Within PBE, tetragonal Cd1 Li2 Nb2 O7 [I4/mmm] is found to have a calculated min. direct gap of 2.212 eV.

Within LDA, trigonal Ge3 S1 Se1 Te1 [P3m1] is found to have an atomic volume of 21.7 Å3/atom.

Within PET-OMat-S (machine-learned potential), hexagonal C2 La1 Zn3 [P6/mmm] is found to have a G_VRH of 45.00 GPa, an aggregate Young's modulus Y (VRH) of 118.7 GPa, a C11 of 174.5 GPa, a C12 of 90.19 GPa, a C13 of 56.11 GPa and a C33 of 231.2 GPa.

orthorhombic Ge1 O8 Si1 W2 [Pmmm] was studied in PBE, where its cell length a equals 2.783 Å, its b equals 6.642 Å, its cell parameter along the c axis equals 6.732 Å, its D_calc equals 7.960 g cm⁻³, its mean NN distance equals 1.897 Å and its distance from oxygen to the closest atom in its first coordination shell equals 1.829 Å.

Within rSCAN, cubic Cu3 In1 [Pm-3m] (using the Ag3In cell parameters) is found to have a density of states within about 0.2 eV of the Fermi energy of 0.335 states/eV per atom and an average electron speed at the Fermi level of 11.26 10⁵ m/s.

Within SevenNet-0 (machine-learned potential), HfZr2GeO8 [Pmm2] is found to have an E_form of -2.83 eV atom⁻¹.

Within PBE, orthorhombic Hf2 O8 Si1 Ti1 [Cmm2] is found to have a cell length a of 6.556 Å, a b of 6.612 Å, a cell parameter along the c axis of 6.107 Å, a D_calc of 7.037 g cm⁻³, a mean NN distance of 1.909 Å and a distance from silicon to the closest atom in its first coordination shell of 1.806 Å.

When unstrained InSb (F-43m) is measured, the volume is 34.12 Å³/atom (diffraction). wurtzite InSb [P63mc] (uniaxial strain ε = -0.8% along [1-100]) was studied in SevenNet-0 (machine-learned potential), where its atomic volume equals 36.5 Å3/atom.

Within LDA (VWN), rhombohedral C2 Si1 Ti1 [R3m] is found to have a hole effective mass (harmonic mean over directions) of 1.381 m_e.

Measurements on PbSe (Fm-3m) find a smallest direct gap of 0.29 eV (rocksalt, 300 K, direct). rock-salt PbSe [Fm-3m] was studied in B3LYP, where its calculated min. direct gap equals 1.026 eV.

HfGeO4 [Cmmm] (on the lattice of TiGeO4) was studied in PBE, where its ε_s equals 17.1.

Within rev-vdW-DF2, rhombohedral Au1 Fe1 O1 S1 [R3m] (ε_biax = +2.4% in the (0001) plane) (remark: doubtful: the average over energy may be far from the value at the Fermi level itself, and can even change the other way) is found to have a density of states within about 0.2 eV of the Fermi energy of 0.458 states/eV per atom, an average electron speed at the Fermi level of 2.692 10⁵ m/s and a spin polarization ratio near the Fermi energy of -32.26 %.

Within HSE06, a 2D slab of C (-1% in-plane biaxial strain) (remark: doubtful) is found to have a vacuum work function of 4.18 eV.

K2Zn6O7 [P42/mnm] (-1.5% biaxial strain in the (100) plane) was studied in r2SCAN, where its elastic strain energy equals 1.416 meV atom⁻¹ and its average in-plane stress (σ_xx + σ_yy)/2 (tensile > 0) equals -2.309 GPa.

rhombohedral KNbO3 [R3m] (+2% biaxial strain in the (0001) plane, other dimensions held) was studied in PBE, where its elastic strain energy equals 7.650 meV atom⁻¹ and its average in-plane stress (σ_xx + σ_yy)/2 (tensile > 0) equals 4.461 GPa.

Within PBE+D3(BJ), rhombohedral S1 Sb2 Te2 [R3m] (ε_biax = +0.75% in the (0001) plane) is found to have an ε_zz (z normal to the (0001) plane) of -0.849 %.